Q: What does B3LYP give for Y$_{3}$CuS$_{6}$ (P$\bar{1}$)?
A: The theoretical smallest direct gap is 1.282 eV.

Q: What does mBEEF give for Pb$_{3}$Sn$_{3}$Se$_{2}$Te$_{4}$ (C2/m) (under biaxial strain of +3% in the (010) plane)?
A: The theoretical smallest direct gap is 0.407 eV.

Task: estimate the PBEsol+SOC result for Gd$_{2}$Co$_{2}$Si$_{5}$Ge (Amm2).
Answer: density of states within about 0.2 eV of the Fermi level 0.333 states/eV per atom, largest spin moment on one atom 6.696 μB and largest orbital moment on one atom, in size 0.073 μB

Q: What does r2SCAN give for SrBi$_{2}$O$_{6}$ (P$\bar{3}$1m)?
A: The lowest optical phonon at the zone centre (negative if imaginary) is 83.91 cm⁻¹, the mean lattice thermal conductivity at 300 K is 5.896 W/(m K), the lattice thermal conductivity across the c axis at 300 K is 7.058 W/(m K), the lattice thermal conductivity along the c axis at 300 K is 3.570 W/(m K) and the mean lattice thermal conductivity at 300 K with a single isotope of each element is 5.904 W/(m K).

Task: estimate the BEEF-vdW result for NiC$_{2}$N$_{2}$SeS (Cm).
Answer: highest zone-centre vibration of the computed cell 2156 cm⁻¹ and largest spin moment on one atom 1.315 μB

Task: estimate the LDA result for InGa$_{2}$AlO$_{6}$ (P1) (remark: doubtful: it includes the strain energy of another functional's geometry).
Answer: energy of mixing from In3AlO6 and Ga3AlO6 in the R-3 structure 24.83 meV/atom

Q: What does r2SCAN give for Al$_{6}$N$_{5}$P (P31m) ((0001) biaxial strain, ε$_{∥}$ = +2.4%, ε$_{⊥}$ = 0)?
A: The mean distance to the nearest neighbour is 1.955 Å, the shortest distance from Al to its first shell of neighbours is 1.903 Å and the longest distance from Al to its first shell of neighbours is 2.037 Å.

Q: What does r2SCAN give for Al$_{5}$N$_{2}$As$_{3}$ (R3m) (3 GPa) (remark: without LO-TO splitting)?
A: The highest zone-center phonon is 732 cm-1.

Task: estimate the WC result for K$_{3}$F$_{2}$Cl (P$\bar{3}$m1).
Answer: formation energy -2.61 eV/atom

Q: What does PBEsol give for bismuth chromite (R$\bar{3}$c) (remark: not the ground state)?
A: The formation energy is -1.58 eV/atom.

Task: estimate the PET-MAD-S 1.6 (machine-learned potential) result for CdZn3S2Te2 (Pm).
Answer: lowest optical phonon at the zone centre (negative if imaginary) 47.15 cm⁻¹

Q: What does PBEsol give for tungsten digermanide (I4/mmm) (under biaxial strain of -1% in the (001) plane)?
A: The theoretical band gap is 0.00 eV.

In the lab, Ga2Te5 (I4/m) shows a smallest direct gap of 1.36 eV (film, optical absorption corrected for scattering).
Q: What does DD-PBE0 give for digallium pentatelluride (I4/m) (under biaxial strain of +2.4% in the (001) plane)?
A: The theoretical smallest direct gap is 1.616 eV.

Task: estimate the r2SCAN result for MoZn$_{3}$ (Pmm2).
Answer: density of states within about 0.2 eV of the Fermi level 0.342 states/eV per atom, mean Fermi velocity 4.383 10⁵ m/s, Drude plasma energy (mean over directions) 3.792 eV and resistivity times mean free path, ρλ (mean over directions) 17.95 10⁻¹⁶ Ω m²

Q: What does LDA give for Li3ScBi2 (P-3m1)?
A: The density of states within about 0.2 eV of the Fermi level is 0.174 states/eV per atom.

Experiment gives Ge3N4 (phase not stated) a formation enthalpy of -63 kJ/mol, or -0.0933 eV/atom.
Q: What does PBEsol give for Ge3N4 (P31c) (remark: doubtful: two programs disagree under PBEsol)?
A: The formation energy is -0.16 eV/atom.

Task: estimate the PBEsol+D3(BJ) result for InGa$_{2}$N$_{3}$ (P3m1) (under biaxial strain of +1.2% in the (0001) plane).
Answer: theoretical smallest direct gap 0.428 eV

Task: estimate the PBEsol+DMFT result for Mn$_{2}$CdZnO$_{4}$ (I$\bar{4}$2m) (remark: not the ground state).
Answer: largest lasting moment of a d shell in the paramagnet 4.804 μB and largest instantaneous moment of a d shell 4.824 μB

When Te (P3121) is measured, the band gap is 0.33 eV (hexagonal).
Task: estimate the rMGGAC result for tellurium (P3$_{1}$21).
Answer: theoretical smallest direct gap 1.248 eV

Task: estimate the PET-OMat-S (machine-learned potential) result for GaAl2PAs2 (I-4m2) (+2.4% biaxial strain in the (001) plane).
Answer: energy relative to the unstrained cell 8.696 meV/atom and mean in-plane stress, positive in tension 2.498 GPa

Task: estimate the GAM result for Al2SeS (R3m).
Answer: mean electronic relative permittivity 5.849, long-wavelength refractive index (mean over directions) 2.418 and birefringence (extraordinary less ordinary index) -0.352

Q: What does SevenNet-0 (machine-learned potential) give for VPd$_{2}$Au (P4/mmm) (-0.75% strain applied along the [100] axis)?
A: The volume is 15.4 Å³/atom.

Task: estimate the TM result for Nb$_{4}$SnC$_{2}$P (P$\bar{6}$m2).
Answer: density of states within about 0.2 eV of the Fermi level 0.416 states/eV per atom

Task: estimate the r2SCAN result for TiMnRhGe (F$\bar{4}$3m).
Answer: density 8.813 g/cm³, mean distance to the nearest neighbour 2.573 Å, lattice constant a 5.942 Å and mean distance from the Ge site to its 8 nearest neighbours 2.573 Å